{"formula": "rock-salt tin antimonide", "sg": "Fm-3m", "case": "(001) face, d_slab = 15.5 Å", "xc": "PET-OMat-S (machine-learned potential)", "surface energy γ [J m⁻²]": 0.23}
{"formula": "GaAlSb2", "sg": "P3m1", "case": "(11-20) surface, 4.4 Å film", "xc": "r2SCAN+rVV10", "remark": "doubtful: it includes the strain energy of another functional's geometry", "surface energy γ [J m⁻²]": 0.57}
{"formula": "Ru2CoNi3Al6", "sg": "Cmmm", "case": "(010) face, d_slab = 12.5 Å", "xc": "r2SCAN+rVV10", "WF [eV]": 5.00}
{"formula": "Nb3Te4", "sg": "P63/m", "case": "(0001) face, d_slab = 7.2 Å", "xc": "r2SCAN+rVV10", "mean density of states in a window of roughly ±0.2 eV centred on E_F [states/eV per atom]": 0.533}
{"formula": "ScGaAl2N4", "sg": "Pm", "case": "neutral N vacancy (next to 1 Al, 1 Ga and 2 Sc), under +3% of biaxial strain in the (010) plane ({11-20} on the underlying hexagonal axes), 32-atom cell, from the pure elements", "xc": "DFT-PBE", "remark": "doubtful: it includes the strain energy of another functional's geometry", "E_f [eV]": 3.28}
{"formula": "hexagonal WSi2", "sg": "P6422", "case": "(11-20) surface, 10.0 Å film", "xc": "DFT (LDA)", "WF [eV]": 4.75, "measured": "WSi2 (I4/mmm): work function 4.7 eV (approximate mid-value of reported values)"}
{"formula": "TiVO4", "sg": "Cmmm", "xc": "DFT-PBEsol", "average volume per atom [Å3/atom]": 10.0}
{"formula": "Heusler TiRu2Al", "sg": "Fm-3m", "case": "gallium substitutional on aluminum (Ga(Al)), 1-in-8 replacement", "xc": "DFT (LDA)", "lattice parameter a [angstrom]": 5.984, "average nearest-neighbor distance at the 8-coordinate dopant site [angstrom]": 2.597, "change in average atomic volume [%]": 0.013}
{"formula": "InGaTe2", "sg": "P-6m2", "case": "iron substitutional on gallium (Fe(Ga)), 1-in-8 replacement", "xc": "PBE+D3(BJ)", "largest atomic spin magnetic moment [μ_B]": 2.846}
{"formula": "Ba4Zn2BiSb3", "sg": "Cm", "xc": "PET-OMAD-S (machine-learned potential)", "Hill shear modulus [GPa]": 16.35, "aggregate Young's modulus Y (VRH) [GPa]": 41.88, "max. Γ phonon freq. (computed cell) [cm-1]": 166.0, "excess enthalpy over a mechanical mixture of Ibam Ba2ZnBi2 and Ibam Ba2ZnSb2 [meV per atom]": 1.009}
{"formula": "HfZrTi2Se8", "sg": "P2/m", "case": "two-dimensional structure, number of layers: 1", "xc": "PBE+D3(BJ)", "computed band gap E_g [eV]": 0.00}
{"formula": "In6Ga6P9Sb2As", "sg": "Pm", "xc": "DFT-PBEsol", "average volume per atom [Å3/atom]": 24.1}
{"formula": "K2RbCl3", "sg": "I4/mmm", "case": "bromine substitutional on chlorine (Br(Cl)) (next to 2 K and 4 Rb), 1-in-15 replacement", "xc": "DFT (LDA)", "remark": "doubtful: it includes the strain energy of another functional's geometry", "energy of substitution [eV]": 0.36}
{"formula": "PbFCl", "sg": "P63/mmc", "case": "(11-20) face, d_slab = 8.5 Å", "xc": "DFT (LDA)", "remark": "doubtful: it includes the strain energy of another functional's geometry", "surface energy γ [J m⁻²]": 0.49}
{"formula": "TiNi3-type ThPd3", "sg": "P63/mmc", "xc": "optB88-vdW", "remark": "doubtful: it includes the strain energy of another functional's geometry", "E_f [eV/atom]": -0.96, "measured": "formation enthalpy -344 kJ/mol, or -0.892 eV per atom (give or take 0.033, by high-temperature direct synthesis calorimetry)"}
{"formula": "CsOs2O6", "sg": "Fd-3m", "case": "neutral Cs vacancy, 36-atom cell, from the pure elements", "xc": "DFT-PBEsol", "E_f [eV]": 3.66}
{"formula": "InSbTe3", "sg": "R3m", "case": "two-dimensional structure, 2 ML", "xc": "PBE+D3(BJ)", "energy of cleavage [J m⁻²]": 0.49}
{"formula": "SrPd2Ge2", "sg": "I4/mmm", "case": "(100) surface, 4.4 Å film", "xc": "optB88-vdW", "WF [eV]": 3.78}
{"formula": "fluorite-type CoSi2", "sg": "Fm-3m", "case": "(111) surface, 6.2 Å film", "xc": "DFT-r2SCAN", "mean density of states in a window of roughly ±0.2 eV centred on E_F [states/eV per atom]": 0.555}
{"formula": "Cu3Zn3P4", "sg": "P-43m", "xc": "DFT-PBE", "lattice parameter a [angstrom]": 5.524}
{"formula": "ceria (CeO2)", "sg": "Fm-3m", "case": "neutral O vacancy, 24-atom cell, Ce-rich", "xc": "SevenNet-l3i5 (machine-learned potential)", "E_f [eV]": -1.98}
{"formula": "La2HfTiO7", "sg": "Imma", "xc": "DFT-PBE", "remark": "doubtful: it includes the strain energy of another functional's geometry", "excess enthalpy over a mechanical mixture of Fd-3m La2Hf2O7 and Fd-3m La2Ti2O7 [meV per atom]": 2.934}
{"formula": "rock-salt lanthanum monotelluride", "sg": "Fm-3m", "case": "bromine substitutional on tellurium (Br(Te)), 1-in-16 replacement", "xc": "DFT-r2SCAN", "lattice parameter a [angstrom]": 6.473, "average nearest-neighbor distance at the 6-coordinate dopant site [angstrom]": 3.245, "change in average atomic volume [%]": -0.807}
{"formula": "CrSi2-type tantalum digermanide", "case": "(0001) face, d_slab = 11.2 Å", "xc": "BLYP", "WF [eV]": 3.98}
{"formula": "AlAs (aluminum arsenide)", "case": "slab model of the (110) surface, ~14 Å thick, outermost As replaced by P", "xc": "DFT-PBE", "VBM depth below vacuum [eV]": 5.28}
{"formula": "Ga6As5N", "sg": "P31m", "xc": "DFT-PBEsol", "average volume per atom [Å3/atom]": 20.3}
{"formula": "alpha-LiGaO2", "sg": "R-3m", "case": "(11-20) surface, 7.3 Å film", "xc": "DFT-PBEsol", "E_vac − E_CBM [eV]": 3.37}
{"formula": "SnSi5C6", "sg": "Cm", "xc": "DFT-PBEsol", "density [g cm⁻³]": 4.092, "average nearest-neighbour interatomic distance [angstrom]": 1.900, "lattice parameter a [angstrom]": 10.49, "unit-cell parameter b [angstrom]": 3.159, "c-axis lattice parameter [angstrom]": 8.964, "β (conventional cell) [deg]": 115.2}
{"formula": "Bi2O2Se (bismuth oxyselenide)", "sg": "I4/mmm", "case": "(101) face, d_slab = 7.4 Å", "xc": "SevenNet-l3i5 (machine-learned potential)", "surface energy γ [J m⁻²]": 0.37}
{"formula": "Ga3SbAs2", "sg": "P3m1", "case": "(11-20) face, d_slab = 8.4 Å", "xc": "DFT-PBE", "E_vac − E_CBM [eV]": 3.92}
{"formula": "CoPtNi", "sg": "Imm2", "case": "(010) face, d_slab = 5.4 Å", "xc": "vdW-DF-cx", "remark": "doubtful: it includes the strain energy of another functional's geometry", "surface energy γ [J m⁻²]": 2.89}
{"formula": "InGaN2", "sg": "P3m1", "case": "(11-20) face, d_slab = 8.4 Å", "xc": "r2SCAN+D4", "computed minimum direct band gap [eV]": 1.082, "measured": "In0.5Ga0.5N (alloy, wurtzite, P63mc): band gap 1.75 eV (film, 295 K, optical absorption)"}